DFT results

Task: estimate the r2SCAN+rVV10 result for Ba₂Sr₂Bi₃SnO₁₂ in R-3, no. 148.
Answer: formation energy with respect to competing phases 38 meV/atom and N(E_F) 0.16 per eV per atom

Task: estimate the r²SCAN result for the (001) face of aluminum perrhenate in C2/c, no. 15.
Answer: surface energy per unit area 0.38 J m-2

Task: estimate the r2SCAN+rVV10 result for NaAlTe₂ in I-42d, no. 122.
Answer: calculated density 3.84 g cm⁻³ and E_coh per atom 3.27 eV per atom

Q: What does r2SCAN+rVV10 give for LiHoSe₂ in R-3m, no. 166?
A: The calculated density is 6.07 g cm⁻³ and the formation energy with respect to competing phases is -66 meV/atom.

Q: What does r²SCAN give for the (001) face of Ba₅In₂Se₈ in Fmm2, no. 42?
A: The surface energy per unit area is 0.26 J m-2.

Task: estimate the r²SCAN result for K₃Na₃MgMn₁₂Ga₄As₁₂Te₄ in P-3m1, no. 164.
Answer: formation energy with respect to competing phases 103 meV/atom and N(E_F) 0.05 per eV per atom

Q: What does r²SCAN give for LiLaMg₂ in F-43m, no. 216?
A: The B_0 is 33 GPa.

Q: What does r2SCAN+rVV10 give for CaAl₃(NO₂)F₁₂ in Cmcm, no. 63?
A: The shear modulus of elasticity is 37 GPa and the modulus of elasticity in tension is 93 GPa.

Task: estimate the Boltzmann equation in r2SCAN+rVV10, with Pd's mass set to 195.1 result for CuPd2O3 in Cccm (temperature: 300, mass of: Pd, mass: 195.1) (remark: without scattering by spins).
Answer: b-direction κ_ph at 300 K from the Peierls–Boltzmann equation at the r²SCAN level, with one element assigned a different atomic mass 50.60 W/m-K and κ_L along c at 300 K (r2SCAN BTE, mass of one atomic species changed) 49.13 W/m-K

Task: estimate the r²SCAN result for ThGe in Cmcm, no. 63.
Answer: atomic volume 26.1 Å³/atom
In experiments on ThGe (Fm-3m), the volume is 27.63 Å³/atom (diffraction).

Task: estimate the r²SCAN result for the (100) face of cubic tantalum carbide.
Answer: work function φ 3.59 eV
Experimentally, TaC (Fm-3m) has a work function of 3.93 eV (298 K).

Task: estimate the r²SCAN result for CoSi₃ in P-3m1, no. 164.
Answer: R(58.4 nm) from TDDFT 15.6 %, R(30.4 nm) from TDDFT 0.36 %, TD-DFT optical penetration depth δ_p at λ = 58.4 nm 20.7 nm and TD-DFT optical penetration depth δ_p at λ = 30.4 nm 56.9 nm

Task: estimate the r²SCAN result for TiRu2O6 in P42/mnm.
Answer: atomic volume 10.6 Å³/atom

Task: estimate the r²SCAN result for scandium oxyfluoride in Pmn2₁, no. 31.
Answer: atomic volume 11.2 Å³/atom
Experiment gives ScOF (P21/c) a volume of 11.46 Å³/atom (diffraction).

Q: What does r²SCAN give for RbAuGe₂Cl₆ in Pa-3, no. 205?
A: The magnetic moment per atom is 0.00 μB/atom.

Q: What does r2SCAN+rVV10 give for Li₆MoNiAs₄ in I222, no. 23?
A: The formation energy is -0.60 eV per atom.

Task: estimate the r2SCAN0 result for cesium metagermanate in Cmcm, no. 63.
Answer: ε(0) 7.6

Task: estimate the r²SCAN result for α-quartz germanium dioxide in P3₁21, no. 152.
Answer: atomic volume 13.6 Å³/atom
Experimentally, GeO2 (P3121) has a volume of 13.54 Å³/atom (298 K, diffraction).

Q: What does r²SCAN give for the (100) face of ordered Sn₀.₅Ge₀.₅Te in P2₁/m, no. 11?
A: The surface energy per unit area is 0.19 J m-2.

Q: What does PBEsol give for the (100) face of BeAlCrSe₄ in Imma, no. 74?
A: The surface energy per unit area is 0.74 J m-2.

Q: What does r2SCAN+rVV10 give for Nd₂MnTe₇ in Cmcm, no. 63?
A: The formation energy is -1.04 eV per atom.

Task: estimate the r²SCAN result for MnCo3Al2 in P4/mmm.
Answer: maximum local magnetic moment 3.17 μB, saturation magnetisation μ_0M_s 0.00 T, absolute spin polarisation at the Fermi level 0.00 % and energy change from FM to the most stable non-FM ordering -5 meV per magnetic atom

Task: estimate the r²SCAN result for Li₃MgZrNb₃W₄O₂₄ in R3, no. 146.
Answer: highest longitudinal piezoelectric stress constant 5.50 C/m2, piezoelectric charge coefficient d_33 along the direction of its maximum 65.7 pC/N, g_33,max 89.4 mV m/N, largest shear piezoelectric strain constant 133.2 pC/N, piezoelectric d coefficient for hydrostatic loading 9.0 pC/N and maximum thickness-mode coupling k_t² for longitudinal bulk acoustic waves 39.1 %

Task: estimate the r²SCAN result for NiCuAl3 in P3m1.
Answer: 300 K resistivity of 8-nm-wide square nanowires from r2SCAN, corrected for spin-orbit interaction where applicable 20.4 μΩ cm, Drude momentum relaxation time of electrons at 300 K in r2SCAN, with any spin-orbit coupling correction included 31.0 fs, ρ_ph(77 K) from Ziman's resistivity formula 0.46 μΩ cm, plasma energy ħω_p calculated with r2SCAN, including any SOC shift 5.63 eV, phonon-limited TCR at 300 K (r2SCAN, including any SOC correction) 0.404 % per K and maximum-to-minimum directional resistivity ratio from r2SCAN with any spin-orbit coupling correction 1.36